HSE predicts that the (110) MoTa surface (P4mm, tetragonal) (6.8 Å film) has a calculated E_gap of 0.00 eV.
HSE predicts that the (110) surface of NaPbIrH6 (F-43m) (7.8 Å film) has a calculated smallest direct gap of 2.764 eV.
DSH gives delafossite CuGaO2 (R-3m) a calculated largest E_g near the Fermi energy of 3.057 eV and a calculated energy gap between occupied and unoccupied states of 3.057 eV. Measurements on it find a band gap of 2.55 eV (powder, optical absorption).
HSE gives a neutral missing Rh atom in FePtRh₂ (P4/mmm, tetragonal) (32-atom cell) a near-Fermi-level density of states (DOS, window half-width ≈ 0.4 eV) of 0.505 states/eV per atom, a spin polarisation near the Fermi level of 0.86 % and a maximum local spin moment of 3.722 μ_B.
r²SCAN predicts that the (101̄1) AgNi₂Sn₄ surface (R3̄m, rhombohedral) (10.9 Å film) has a work function φ of 4.41 eV.
r²SCAN gives a neutral Se vacancy (site 1 of 2) in Ga2SSe2 (Cc) (30-atom cell, from the pure elements) a ΔE_f of 2.89 eV.
HSEsol predicts that Mo3RuCo2Si3 (P3m1) has a calculated E_gap of 0.00 eV.
r²SCAN predicts that a neutral Cl-on-Au antisite in Fr4AuCl3 (Cmmm) (32-atom cell) has an average displacement of first-nearest-neighbor atoms away from the defect site of -0.061 Å and a greatest distance moved by any host atom of 0.066 Å.
MACE-MPA-0 (machine-learned potential) gives Au₂In₂Sn (P3̄m1, trigonal) a formation energy from the elements of -0.17 eV per atom.
r²SCAN gives the (001) O₅Ti₄ surface (I4/m, tetragonal) (4.1 Å film) a near-Fermi-level density of states (DOS, window half-width ≈ 0.2 eV) of 0.426 states/eV per atom.
HSE predicts that the (010) surface of Pb2HgS2I2 (C2/m) (8.9 Å film) has an average nearest-neighbor distance of 2.667 Å, a slab thickness d between the centres of the outermost atoms of 7.323 Å and a shortest interatomic distance d_min of 2.353 Å.
r2SCAN+D3(BJ) predicts that Te substituting for Bi in Cs2Sr2AsBi (P4mm) (1 in 4) has a ΔE_sub of -0.62 eV.
HSEsol predicts that Al₂GaPSb₂ (Cm, monoclinic) has a calculated smallest direct gap of 1.441 eV.
GGA-PBEsol predicts that Li₂S₂SeSn (Cmc2₁, orthorhombic) has a volume per atom of 22.9 Å3/atom.
r²SCAN gives a La substitutional on Ti in rutile titania (P4₂/mnm, tetragonal) (6.25% La) a calculated largest E_g near the Fermi energy of 2.334 eV and a calculated energy gap between occupied and unoccupied states of 0.000 eV. In experiments on undoped TiO2 (rutile, P42/mnm), the band gap is 3.0 eV.
EAM (force field) gives AgAlCu₂Ni₁₂ (P1̄, triclinic) a volume per atom of 11.7 Å3/atom.
r²SCAN gives a S substitutional on N (next to 6 Ti) in AlN₃Ti₂V₂ (P6₃/mmc, hexagonal) (16.7% S) a cell parameter a of 2.989 Å, a c-axis length of 23.47 Å, an average distance from the dopant site to its 6 nearest neighbors of 2.501 Å and a change in average atomic volume of 6.560 %.
GGA-PBEsol gives the (101) surface of Ti2Ge (I4/mcm) (7.8 Å film) a γ_surf of 2.06 J m-2.
r2SCAN+rVV10 gives the (101) surface of HfAgGe2 (P4/nmm) (7.1 Å film) a work function φ of 4.90 eV.
GGA-PBEsol predicts that a neutral La vacancy (next to 16 Al) in La2AuAl7 (P4mm) (40-atom cell) has a near-Fermi-level density of states (DOS, window half-width ≈ 0.4 eV) of 0.341 states/eV per atom.
GGA-PBEsol gives the (100) AlAs₃B₂ surface (I4̄m2, tetragonal) (3.5 Å film) an IP of 4.54 eV.
WC gives NiPdPtSi₂ (Pmc2₁, orthorhombic) (remark: doubtful: it includes the strain energy of another functional's geometry) a formation energy from the elements of -0.54 eV per atom.
HSEsol gives scheelite-type lutetium vanadate a calculated largest E_g near the Fermi energy of 4.323 eV and a calculated energy gap between occupied and unoccupied states of 4.323 eV. In experiments on LuVO4 (I41/amd), the band gap is 3.76 eV (optical absorption).
MACE-MPA-0 (machine-learned potential) predicts that a P substitutional on S (site 1 of 2) in AgAuS₄ (P2/c, monoclinic) (1 in 16) has a ΔE_sub of 0.12 eV.